First-principles data

GaHgIrRh in No. 216 / optB86b-vdW / atomic volume 15.6 Å3/atom
Ge₁₁Pb₃ in No. 160 / PBEsol / atomic volume 26.5 Å3/atom
AlAuHf in No. 187 / PBEsol / atomic volume 17.8 Å3/atom
Ca2SiO4 in Fddd / MS0 / atomic volume 13.3 Å3/atom [expt.: Ca2SiO4 (P21/c): volume 12.32 Å³/atom (diffraction)]
Ag₂BaF₈Ti in No. 10 / r²SCAN / atomic volume 15.7 Å3/atom
InMn in No. 123 / HSE06 (remark: doubtful) / atomic volume 20.3 Å3/atom
SrCaZn2Te2O10 in C2 / SevenNet-0 (machine-learned potential) / atomic volume 13.9 Å3/atom
Li₃O₄Re in No. 121, pressurized to 10 GPa / LDA / atomic volume 9.1 Å3/atom
AuInZr in No. 216, (111) biaxial strain, ε = -2.25% / LDA / atomic volume 20.9 Å3/atom
Al₂SSe₃Sn₂ in No. 42 / r²SCAN / atomic volume 25.8 Å3/atom
Br₃CsPd in No. 12, (100) biaxial strain, ε = +1.5% / PET-OMat-S (machine-learned potential) / atomic volume 41.3 Å3/atom
NiTi₂W in No. 225 / PBEsol / atomic volume 14.2 Å3/atom
AgBa₄ in No. 221 / PBEsol / atomic volume 54.6 Å3/atom
O₆Ta₂Zn in No. 12 / MS-B86bl / atomic volume 12.6 Å3/atom [expt.: O6Ta2Zn (Pbcn): volume 11.32 Å³/atom (diffraction)]
MoNb₂Pd in No. 123 / vdW-DF3-opt1 / atomic volume 16.4 Å3/atom
Br₆IrLiRb₂ in No. 164, (112̄0) biaxial strain, ε = +1.2% / r2SCAN+SOC / atomic volume 31.2 Å3/atom
Br₂GaI in No. 12 / rVV10 / atomic volume 33.7 Å3/atom
ordered Cd₀.₇₅Zn₀.₂₅Pt in No. 139 / r²SCAN / atomic volume 16.3 Å3/atom
rhombohedral BaBiO3 in R-3, +1.5% biaxial strain in the (11-20) plane / r²SCAN / atomic volume 16.8 Å3/atom [expt.: unstrained BaBiO3 (R-3): volume 16.52 Å³/atom (diffraction)]
Ni₂Ti in No. 63 / HISS (remark: doubtful) / atomic volume 12.0 Å3/atom
Rb3Na2I5 in Immm / r2SCAN+D3(BJ)-ATM / atomic volume 40.7 Å3/atom
MgHgS2 in I41/amd / PBEsol / atomic volume 19.2 Å3/atom
CdO₂Rb₂ in No. 72 / PBEsol / atomic volume 20.9 Å3/atom
O₂Ti in No. 33, uniaxial [010] strain of -2% / Buckingham (force field) / atomic volume 25.5 Å3/atom [expt.: unstrained O2Ti (P42/mnm): volume 10.41 Å³/atom (diffraction)]
Ca₃Cd₂Se₄Te in No. 8 / optB88-vdW / atomic volume 26.7 Å3/atom
Ga5N4As in Imm2 / PET-MAD-S 1.6 (machine-learned potential) / atomic volume 13.1 Å3/atom
Ir₂NiW in No. 139 / HISS / atomic volume 13.4 Å3/atom
As₂GaIn₄P₃ in No. 160, uniaxial [112̄0] strain of -1.5% / N12 / atomic volume 24.9 Å3/atom
AsGa₃P₂ in No. 156, (0001) biaxial strain, ε = -1.5% / PBEsol+D3(BJ) / atomic volume 20.4 Å3/atom
AlS in No. 194 / rVV10 / atomic volume 22.2 Å3/atom
SbS2 in C2/m / LDA / atomic volume 21.9 Å3/atom
AsB₄PSb₂ in No. 160 / PBEsol / atomic volume 15.1 Å3/atom